Simulation summary

Within PBE+D3(BJ), 6H-CdI<sub>2</sub> (P-3m1, No. 164) (-3% (0001) biaxial strain) is found to have a lowest optical phonon at the zone centre (negative if imaginary) of 14.59 cm⁻¹.

In experiments on unstrained AlCu (body-centered orthorhombic), the band gap is 0 eV (metallic, no gap). Within PBEsol, AlCu (P-6m2, No. 187) (+2% strain along the [1-100] axis, no transverse cell relaxation) is found to have a calculated band gap of 0.00 eV.

AgLi<sub>7</sub>O<sub>4</sub> (R-3m, No. 166) was studied in PBEsol, where its mean electron effective mass equals 0.86 electron masses.

LiNaO<sub>6</sub>Ta<sub>2</sub> (R3, No. 146) was studied in MACE-MPA-0 (machine-learned potential), where its bulk modulus equals 103 GPa.

Within LDA, ClCrP (P3m1, No. 156) is found to have a net magnetic moment of 0.67 μB per atom.

O<sub>4</sub>SiTi (Cmmm, No. 65) was studied in PET-MAD-S 1.6 (machine-learned potential), where its bulk modulus equals 255 GPa.

Within LDA (VWN), LiIr (P-6m2) is found to have a density of states within about 0.2 eV of the Fermi level of 0.629 states/eV per atom.

Within PBE, Ba<sub>2</sub>CaMoO<sub>6</sub> (Fm-3m, No. 225) (under biaxial strain of +3% in the (001) plane, other dimensions fixed) is found to have a lowest optical phonon at the zone centre (negative if imaginary) of -96.20 cm⁻¹, a mean electronic relative permittivity of 4.725, a long-wavelength refractive index (mean over directions) of 2.174 and a birefringence (extraordinary less ordinary index) of 0.003.

Ca2HfZrO6 (P4/mmm) was studied in revTPSS (remark: doubtful: it includes the strain energy of another functional's geometry), where its formation energy equals -3.22 eV per atom.

IScSe<sub>2</sub>Sn (I-4m2, No. 119) (+1% axial strain in the [001] direction) was studied in LDA, where its energy relative to the unstrained cell equals 0.598 meV/atom and its uniaxial stress, positive in tension equals 0.610 GPa.

NaLiS2 (P-6m2) was studied in PBE+D4, where its hole mass (harmonic mean over directions) equals 1.583 m_e.

Measurements on unstrained O2Ti (P42/mnm) find a volume of 10.41 Å³/atom (diffraction). O<sub>2</sub>Ti (P3<sub>2</sub>21, No. 154) (+1.6% axial strain in the [1-100] direction) was studied in r2SCAN, where its volume equals 19.9 Å³ per atom.

As measured, unstrained AgBiSe2 (P-3m1) has a band gap of 0.6 eV (at an unstated temperature). β-AgBiSe<sub>2</sub> (+3% axial strain in the [0001] direction) was studied in SCAN, where its calculated band gap equals 0.46 eV.

Within PBEsol, Ir<sub>2</sub>NbTa (P4/mmm, No. 123) (-0.8% (001) biaxial strain) is found to have a strain normal to the (001) plane of 0.730 %.

Within MACE-MPA-0 (machine-learned potential), Co<sub>2</sub>Fe<sub>2</sub>Ni<sub>7</sub>Ti (P-4m2, No. 115) is found to have a formation energy of -0.17 eV per atom.

Hg3Ga (P63/mmc) was studied in PBEsol, where its calculated band gap equals 0.00 eV.

Within RPBE, CGePbSn (P3m1, No. 156) is found to have a volume of 26.0 Å³ per atom.

Within Stillinger-Weber (force field), SSeZn<sub>2</sub> (P3m1, No. 156) (+1% axial strain in the [11-20] direction) is found to have a volume of 21.5 Å³ per atom.

Measurements on Ag3Sb (Pmmn) find a formation enthalpy of 0.841 kJ/mol (extrapolated from 350–500 K, at 298 K, by a solid-state galvanic cell). Ag<sub>3</sub>Sb (Pmmn, No. 59) was studied in r2SCAN (remark: doubtful: it includes the strain energy of another functional's geometry), where its formation energy equals 0.05 eV per atom.

CuIn<sub>2</sub> (Fm-3m, No. 225) was studied in PBEsol, where its volume equals 20.5 Å³ per atom.

Within LDA, half-Heusler CoSbTi is found to have a volume of 16.1 Å³ per atom.

In experiments on BaSi (Cmcm), the volume is 30.97 Å³/atom (diffraction). Within revPBE, BaSi (Cmcm) is found to have a volume of 32.6 Å³ per atom.

Within PBEsol, RbInS2 (I4/mcm) is found to have a static dielectric constant of 8.5.

Experiment gives HfO2 (monoclinic, P21/c) at ambient pressure a smallest direct gap of 5.61 eV (powder, 300 K, diffuse reflectance). monoclinic HfO<sub>2</sub> (at a pressure of 12 GPa) was studied in HSE06@PBE, where its calculated smallest direct gap equals 6.478 eV.